1. trigonal SnSi11 (P3m1, no. 156), antimony atom occupying a silicon lattice site (site 7 of 11), 1 in 44: DFT-r2SCAN lattice parameter along the a axis 3.930 angstrom, unit cell dimension c 19.20 angstrom, ⟨d⟩ from the doped site to its 4 NNs 2.578 angstrom, volume change per atom 0.979 %
2. CaCd3C4O12 (P-1): MACE-MPA-0 (machine-learned potential) (remark: doubtful: the cell and its end members may not have kept one structure) E_mix (ref. CaCO3 and CdCO3, both Pnma) 1.851 meV atom⁻¹
3. rhombohedral Nb2WMo2 (R-3m, no. 166), (0001) surface plane, 13.8 Å film: DFT-r2SCAN (remark: doubtful: it includes the strain energy of another functional's geometry) surface formation energy 3.4 J m-2
4. InGaTe2, nanosheet: DFT-r2SCAN theoretical largest energy gap near the Fermi level 1.673 eV, theoretical ε(lowest unoccupied) − ε(highest occupied) 1.673 eV
5. rock-salt CaTe (Fm-3m, no. 225): DFT-PBEsol lattice parameter along the a axis 6.300 angstrom; vs observed: a = 6.358 Å (cubic)
6. ZrTaSnSe4S2, nanosheet: DFT-r2SCAN theoretical VBM–CBM gap 0.0 eV
7. rock-salt ScN, (001) surface plane, 6.8 Å film: rev-vdW-DF2 conduction band minimum below the vacuum level 3.6 eV
8. WC-type NbN, (11-20) surface plane, 5.9 Å film: DFT-r2SCAN (remark: doubtful: it includes the strain energy of another functional's geometry) surface formation energy 3.2 J m-2
9. η-AuSn4 (Ccce, no. 68): DFT-r2SCAN atomic volume 26 Å^3/atom; vs observed: AuSn4 (Aea2): volume 24.84 Å³/atom (diffraction)
10. rhombohedral Sn2SSe (R-3m, no. 166), (11-20) surface plane, 8.3 Å film: LAK conduction band minimum below the vacuum level 3.5 eV
11. Mg2Zn3O5 (R-3m), Ag substituting for Zn (site 2 of 2), 1 in 12: DFT-r2SCAN net μ_spin per cell 1 Bohr magnetons, maximum local spin moment 0.362 Bohr magnetons
12. orthorhombic FeNi4 (Immm, no. 71), (001) surface plane, 6.1 Å film: MEAM (force field) surface formation energy 2.0 J m-2